Calculated properties

- MnP-type RhGe, (001)-oriented surface, t_film = 9.7 Å: PET-OMat-S (machine-learned potential) surface energy σ 1.38 J m⁻²
- TiSi2, thin film exposing the (001) face, with a thickness of about 11 Å: DFT (PBEsol) density of states within about 0.2 eV of the Fermi energy 0.586 states/eV per atom
- ordered Sc0.5Ga0.5N (space group #166), (10-10)-oriented surface, t_film = 3.6 Å: DFT (PBE) ionization energy 4.18 eV
- N-melilite La2Si3N4O3, B_Si (next to 4 N), dopant: B, 16.7%: SCAN total spin magnetic moment of the cell 1 μ_B, max. atomic spin moment ms 0.166 μ_B
- BeZnO2 (space group I-42d), (110) surface, 4.6 Å film: DFT (PBEsol) (remark: doubtful: it includes the strain energy of another functional's geometry) surface energy σ 1.58 J m⁻²
- 3C-SiC (space group #216), (110)-oriented surface, 9.2 Å film with H-terminated surfaces: HSE06@PBE computed E_gap 2.99 eV [experiment: bulk SiC (F-43m): band gap = 2.3 eV]
- Ba2CaOsO6 (space group Fm-3m), (110) surface, 9.0 Å film: DFT (PBE) work function 3.59 eV
- LaAlO3 (space group #63), neutral V_Al (site 1 of 2), 30-atom supercell, elemental reference states: PET-OMat-S (machine-learned potential) defect formation enthalpy ΔHf 11.65 eV